At the DFT-PBEsol level, a 2D sheet of GeSeTe shows a lowest optical phonon at the zone centre (negative if imaginary) of 74.89 cm⁻¹. At the DFT-r2SCAN level, orthorhombic Fe2PdAl2B2 [Cmmm, No. 65] ((001) in-plane biaxial strain of -1.6%) shows a density of states within about 0.2 eV of the Fermi level of 0.287 states/eV per atom, a spin polarisation near the Fermi level of 11.44 % and a largest spin moment on one atom of 1.526 μB. At the DFT-PBEsol level, hexagonal Hf3IrAu2Al3 [P-62m, No. 189] shows an energy of formation of -0.77 eV/atom. At the DFT-PBEsol level, hexagonal GdPdSn [P-62m, No. 189] (same cell size and shape as GdPdAl) shows a transverse speed of sound in a polycrystal of 2.417 km/s and an elastic Debye temperature of 298.4 K. According to PBEsol+SOC, cubic ThPb [Pm-3m, No. 221] has an energy of formation of -0.30 eV/atom. At the DFT-PBEsol level, Tl2BaPb2Te4 [C2/m] shows an energy of formation of -0.54 eV/atom. At the DFT-HSE06 level, hexagonal V4AuAlSi2 [P-6m2, No. 187] shows a volume of 15.1 Å³/atom. According to DFT-r2SCAN, Hf2SnO [Fdd2] has a lattice constant a of 5.722 Å, a lattice constant b of 9.625 Å, a lattice constant c of 10.57 Å, a density of 11.22 g/cm³, a mean distance to the nearest neighbour of 2.337 Å and a shortest distance from Sn to its first shell of neighbours of 3.081 Å. According to DFT-PBEsol, tetragonal Pt7AlGe2 [I4/mmm, No. 139] has an energy of formation of -0.51 eV/atom. At the DFT-HSE06 level, tetragonal Rh3IrAl4 [P4/mmm, No. 123] ((110) in-plane biaxial strain of +2%) shows a calculated band gap of 0.00 eV. According to DFT-r2SCAN, Cu6Pb [R-3m] has a volume of 13.9 Å³/atom. According to DFT (LDA), tetragonal PuSe2 [P4/nmm, No. 129] ((001) in-plane biaxial strain of +1.5%) has a calculated band gap of 0.00 eV. According to vdW-DF2, Ca2PtO4 [Cmmm] (at 6 GPa) has a calculated smallest direct gap of 1.801 eV. At the DFT-PBEsol level, rhombohedral Sn7S2Se2Te3 [R-3m, No. 166] ((0001) in-plane biaxial strain of +1.2%) shows a volume of 27.7 Å³/atom. At the DFT-PBEsol level, hexagonal Al2CuAgO4 [P-6m2, No. 187] (remark: doubtful) shows a hole mass (harmonic mean over directions) of 6.616 m_e. At the DFT (LDA) level, orthorhombic Pt2CuZn [Pmmm, No. 47] (remark: doubtful: it includes the strain energy of another functional's geometry) shows an energy relative to the I4/mmm structure of 7.17 meV/atom. According to r²SCAN+D3(BJ), monoclinic C20H12I2N4O4 [Cc, No. 9] has a hole mass (harmonic mean over directions) of 1.388 m_e. At the MS1 level, trigonal SrNiSeO6 [P312, No. 149] shows a mean electron mass of 2.13 m_e. At the DFT-r2SCAN level, tetragonal AgHg2GaTe4 [I-42m, No. 121] (-2.25% biaxial strain parallel to (001), zero out-of-plane strain) shows a mean distance to the nearest neighbour of 2.677 Å, a shortest distance from Ag to its first shell of neighbours of 2.744 Å and a longest distance from Ag to its first shell of neighbours of 2.744 Å. According to rev-vdW-DF2, rhombohedral FeCl2F6 [R-3, No. 148] (external pressure of 6 GPa) has a density of states within about 0.2 eV of the Fermi level of 0.512 states/eV per atom, a spin polarisation near the Fermi level of 92.49 % and a largest spin moment on one atom of 2.147 μB. According to OFR2, MnPd [P4/mmm] (at 6 GPa) (remark: not the ground state) has a volume of 14.1 Å³/atom. Measurements on MnPd (P4/mmm) at ambient pressure find a volume of 14.84 Å³/atom (diffraction). At the PET-OMAD-S (machine-learned potential) level, Ti2RuSi2 [P4/mbm] shows an energy of formation of -0.84 eV/atom. According to DFT-PBEsol, cubic GaAl3As4 [P-43m, No. 215] (remark: doubtful) has a static permittivity of 12.5. According to MACE-MPA-0 (machine-learned potential), trigonal CoNi3Pd2 [P3m1, No. 156] has a lowest optical phonon at the zone centre (negative if imaginary) of 57.87 cm⁻¹.